First-principles data

Within PET-OMAD-S (machine-learned potential), CsKGa2S4 in I422 is found to have a volume of 25.0 Å3/atom.
Within r2SCAN, Ga2PSb in R3m is found to have a volume of 24.4 Å3/atom.
tetragonal SnTiO3 was studied in HSE06, where its volume equals 13.4 Å3/atom.
2H-YCuO2 in P63/mmc (+0.8% uniaxial strain along [0001]) was studied in PBEsol+U, where its volume equals 15.0 Å3/atom.
Cd6Te5S in I222 was studied in r2SCAN, where its volume equals 29.9 Å3/atom.
Within PET-MAD-S 1.6+D3(BJ) (machine-learned potential), Ga2AlN3 in P3m1 (+2% uniaxial strain along [0001]) is found to have a volume of 11.1 Å3/atom.
Within r2SCAN, Be4Se3S in Amm2 is found to have a volume of 17.2 Å3/atom.
Within MS1, hafnium bismuth nitride (Hf2BiN) in P63/mmc is found to have a volume of 17.3 Å3/atom.
In4Al2NSbAs4 in Pm (+1.5% uniaxial strain along [100]) was studied in LDA, where its volume equals 24.4 Å3/atom.
the V-Cu compound V5Cu in Cmmm was studied in HSE06, where its volume equals 12.9 Å3/atom.
Within LDA, WMoSi2C4 in P3m1 is found to have a volume of 11.2 Å3/atom.
Within PET-OMAD-S (machine-learned potential), the Ta-W-Ti compound Ta2WTi in F-43m is found to have a volume of 16.6 Å3/atom.
the W-Mo-Al compound WMoAl10 in P312 was studied in r2SCAN+rVV10, where its volume equals 15.0 Å3/atom.
scandium gallium nitride (ScGaN2) in P2/m (-1.2% biaxial strain in the (100) plane) was studied in r2SCAN, where its volume equals 10.3 Å3/atom.
Within HSE06, magnesium bismuth arsenide (Mg2Bi3As) in C2 is found to have a volume of 30.7 Å3/atom.
chalcopyrite AgInTe2 was studied in PBEsol, where its volume equals 33.0 Å3/atom. When it is measured, the volume is 33.02 Å³/atom (diffraction).